Simulation summary

We ran r²SCAN+U on cesium iron bromide (Cs3FeBr5) (I4/mcm, no. 140) and found that its volume is 40 Å³ per atom. We ran HSE06 on cesium copper fluoride (CsCuF4) (I4/mcm, no. 140) and found that its volume is 16 Å³ per atom. When lutetium cobalt boride (LuCo4B4) (P4_22_12, no. 94) is calculated with r²SCAN, the volume is 10 Å³ per atom. When CsTiF5 (Fmm2) is calculated with PBE, the volume is 36 Å³ per atom. When GdCr2 (C2) is calculated with r²SCAN+rVV10, the volume is 21 Å³ per atom. We ran r²SCAN on iridium osmium oxide (IrOsO4) (Pmmm, no. 47) and found that its volume is 11 Å³ per atom. When manganese tungsten molybdenum oxide (Mn2WMoO6) (P1, no. 1) is calculated with r²SCAN+U, the volume is 12 Å³ per atom. When GdAsO4 (gadolinium(III) arsenate) (Cmcm, no. 63) is calculated with PBE, the volume is 16 Å³ per atom. We ran r²SCAN+rVV10 on bismuth indium telluride (BiIn3Te6) (Pm, no. 6) and found that its volume is 35 Å³ per atom. When cesium manganese iron fluoride (CsMnFe2F9) (Cmmm, no. 65) is calculated with r²SCAN, the volume is 15 Å³ per atom. In experiments on ZnS (F-43m), the volume is 19.78 Å³/atom (diffraction). We ran PBE on zinc blende ZnS (F-43m, no. 216) and found that its volume is 20 Å³ per atom. When KClO4 (Pnma) is measured, the volume is 14.80 Å³/atom (120 K, diffraction). We ran r²SCAN on KClO4 (perchlorate of potash) (C2/c, no. 15) and found that its volume is 15 Å³ per atom. We ran r²SCAN on the Ni-Rh-Pt compound Ni3Rh5Pt (Cmmm, no. 65) and found that its volume is 13 Å³ per atom. In experiments on LiInSn (F-43m), the volume is 24.80 Å³/atom (diffraction). When half-Heusler LiInSn is calculated with r²SCAN, the volume is 25 Å³ per atom. We ran PBE on potassium platinum arsenide (K2PtAs2) (Cmcm, no. 63) (spin polarization neglected) and found that its volume is 29 Å³ per atom. Experiment gives Li3RuO4 (P2/c) a volume of 8.96 Å³/atom (293 K, diffraction). When Li3RuO4 (P4122) is calculated with r²SCAN, the volume is 9 Å³ per atom. We ran r²SCAN on barium thorium phosphide (BaTh2P2) (I4/mmm, no. 139) and found that its volume is 32 Å³ per atom. When LuAsO4 (I41/amd) is measured, the volume is 12.53 Å³/atom (diffraction). When zircon-type lutetium orthoarsenate is calculated with HSE06, the volume is 13 Å³ per atom. We ran r²SCAN+rVV10 on rubidium potassium sulfide (RbKS) (Pnma, no. 62) and found that its volume is 32 Å³ per atom. When vanadium manganese phosphide (VMnP4) (Cm, no. 8) is calculated with r²SCAN, the volume is 13 Å³ per atom. When the Ti-V-Mo compound Ti3VMo3 (P2/m, no. 10) (spin polarization neglected) is calculated with r²SCAN+rVV10, the volume is 16 Å³ per atom. We ran PBE on Sm4O4BrCl3 (P4mm, no. 99) and found that its volume is 19 Å³ per atom. When Cr3VO6 (R-3) is calculated with r²SCAN+U, the volume is 10 Å³ per atom. We ran PBE on hR24-tungsten triboride and found that its volume is 9 Å³ per atom. Experimentally, SrCa(CO3)2 (Pmc21) has a volume of 12.24 Å³/atom (diffraction). When SrCa(CO3)2 (P2_1, no. 4) is calculated with r²SCAN, the volume is 13 Å³ per atom. When Nd3Mg (Fm-3m) is calculated with PBE, the volume is 32 Å³ per atom. We ran r²SCAN on CaO2 (calcium dioxide) (C2/c, no. 15) and found that its volume is 13 Å³ per atom. When calcium indium telluride (CaIn2Te4) (Cccm, no. 66) is calculated with r²SCAN, the volume is 35 Å³ per atom. Measurements on PbIF (P4/nmm) find a volume of 26.33 Å³/atom (293 K, diffraction). We ran PBE on matlockite-type lead fluoride iodide and found that its volume is 31 Å³ per atom. When manganese aluminum silicide (MnAlSi) (P4/nmm, no. 129) is calculated with r²SCAN, the volume is 14 Å³ per atom. When CrO(AsO4) (Cc) is calculated with r²SCAN, the volume is 14 Å³ per atom. Measurements on CaMgSn (Pnma) find a volume of 26.68 Å³/atom (diffraction). When the Ca-Mg-Sn compound CaMgSn (Pnma, no. 62) is calculated with r²SCAN, the volume is 27 Å³ per atom.